crystal  symmetry  case  theory  remark  magnetization M [μ_B/atom]  measured
Er2SbO2  I4/mmm  on the lattice of La2SbO2  hybrid DFT (HSE06)  -  1.19  -
Sr5EuMg2Ag4  I4/mmm  -  DFT (r2SCAN)  -  0.64  -
ZrIrCoAl  F-43m  -1.2% biaxial strain in the (001) plane  DFT-PBEsol  -  0.24  -
Mn2CoGa  F-43m  +2.4% biaxial strain in the (111) plane, other dimensions held  LAK  -  2.05  unstrained Mn2CoGa (F-43m): saturation moment per atom = 0.525 μB (5 K, magnetometry)
YCrF6  R-3  -  r2SCAN+rVV10  -  0.38  -
Mo2TiTe6  R-3  on the lattice of Hf2TiTe6  rVV10  -  0.41  -
Ti3WAu2  P4/mmm  -  vdW-DF-cx  doubtful  0.15  -
AgCuAsO4  I-4  +4.5% shear strain between [100] and [001]  rev-vdW-DF2  -  0.14  -
hcp Ni  -  +3% shear strain between [1-100] and [11-20]  DFT-PBEsol  -  0.65  unstrained Ni (Fm-3m): saturation moment per atom = 0.606 μB (extrapolated to 0 K)
CuC2N2Se2  P-1  -  rVV10  -  0.14  -
Co4Ni2Pt3  C2/m  -  hybrid DFT (HSE06)  -  1.20  -
NiCu2Al  F-43m  on the lattice of PtCu2Al  AM05  -  0.00  -
Mn2RuAl3  P4/mmm  -  PBEsol+SOC  -  0.70  -
NaFeO3  R-3c  -  PBEsol+SOC  not the ground state  0.00  -
CoMnCr4Se8  F-43m  -  mBEEF  not the ground state  1.43  -
Co3NiCu2Sn2  Fmmm  -  DFT-PBEsol  -  0.16  -
Cu2MnI4  I-42m  on the lattice of Cu2CoI4  HISS  -  0.00  -
YMn2GeSi  I4mm  -  PBEsol+U  -  0.71  -
Fe4Ga3  I4/mmm  -  DFT-PBEsol  -  1.21  -
NbRuMo4  Cmm2  -  DFT (r2SCAN)  -  0.17  -
MnCo5As  P4/mmm  -  DFT-PBEsol  doubtful: the cells may be in different spin or electronic states, so their differences needn't come from the stated change  0.07  -
ZrMoSe2Te2  P2/m  -  M06-SX  -  0.29  -
Ba2SrNiO4  C2/c  -  hybrid DFT (HSE06)  -  0.25  -
Hf3VC2Si2  P3m1  -  DFT-PBEsol  -  0.05  -